First-principles data

Ge3C5 in Cm, monoclinic, pressurized to 1.5 GPa by PBE0@PBE (remark: doubtful: the step to a band edge, which was taken from another method's bands, may not hold here) => computed minimum direct band gap 1.437 eV
antimony(III) telluride in R-3m, rhombohedral, pressurized to 2 GPa by RPBE+D3 => computed bandgap 0.00 eV; vs measured: Sb2Te3 (rhombohedral, R-3m) at ambient pressure: band gap 0.3 eV
YSc4N5 in Immm, -0.8% biaxial strain in the (001) plane by DFT-r2SCAN => computed minimum direct band gap 0.866 eV
AlGa3O6 in R3, +2% biaxial strain in the (0001) plane by DFT-PBE => reciprocal of the direction-averaged inverse hole effective mass 1.716 mₑ, E_strain 10.78 meV per atom, average in-plane stress (σ_xx + σ_yy)/2 (tensile > 0) 8.652 GPa
Mg2Pd in P6222, hexagonal by PET-OMat-S (machine-learned potential) => C44 15.93 GPa, ν_H 0.331, longitudinal wave speed c_L in a polycrystal 4.698 km/s, S-wave velocity of the polycrystalline material 2.362 km/s, Debye temperature (elastic) 294.3 K
MoSi in P213, +1.2% biaxial strain in the (110) plane by DFT-PBE => ρ_calc 6.985 g/cc, mean distance to the closest neighbouring atom 2.454 Å, distance from silicon to the closest atom in its first coordination shell 2.443 Å, maximum first-shell bond length around silicon 3.050 Å, strain component in the direction normal to (110) -0.792 %
TiWC in P3m1, trigonal by DFT-PBEsol => E_f -0.52 eV/atom
MnRu3 in R-3m by DFT-PBE (remark: not the ground state; doubtful: it includes the strain energy of another functional's geometry) => E_f 0.43 eV/atom
FeAs in P63/mmc by DFT-PBEsol => computed bandgap 0.00 eV; vs measured: FeAs (Pnma): band gap 0 eV (metallic, no gap)
sodium hexafluoroantimonate(V) in Fm-3m, cubic by GLLB-SC (remark: doubtful: the pseudopotential, basis or grid may have caused an error) => reciprocal of the direction-averaged inverse hole effective mass 8.288 mₑ
zinc tantalate in C2/m, monoclinic, pressurized to 20 GPa by DFT-PBEsol => atomic volume 10.6 Å³ per atom; vs measured: ZnTa2O6 (Pbcn) at ambient pressure: volume 11.32 Å³/atom (diffraction)
SrPdF4 in I4/mcm, tetragonal by MACE-MPA-0 (machine-learned potential) => atomic volume 15.9 Å³ per atom
GaAl3As4 in P-3m1, trigonal, -1.2% (11-20) biaxial strain by GFN1-xTB (tight binding) (remark: doubtful: it relaxed to a cell whose proportions differ from the given one's by over 8%) => E_strain 1.555 meV per atom, average in-plane stress (σ_xx + σ_yy)/2 (tensile > 0) -1.377 GPa
B2 YZn in Pm-3m, cubic, +2% (111) biaxial strain by DFT-r2SCAN => atomic volume 23.4 Å³ per atom; vs measured: unstrained YZn (Pm-3m): volume 22.90 Å³/atom (diffraction)
TaGe in I41md, tetragonal by DFT-PBE => density of states N(E) averaged over approximately E_F ± 0.2 eV 0.880 states/eV per atom, mean magnitude of the group velocity on the Fermi surface 2.300 10⁵ m/s, Hill shear modulus 42.07 GPa, E_VRH 115.9 GPa, C11 201.5 GPa, C12 174.2 GPa
TaAl3 in I4/mmm by DFT-PBEsol => ρ_calc 6.976 g/cc, mean distance to the closest neighbouring atom 2.734 Å, length of lattice vector a 3.867 Å, unit-cell parameter c 16.68 Å, average distance from the Ta site to its 12 nearest neighbors 2.807 Å; vs measured: a = 5.433, c = 8.553 Å (TiAl3 type (D0_22), face-centred tetragonal cell); TaAl3 (tetragonal, I4/mmm): density 6.74 g/cm³ (theoretical density)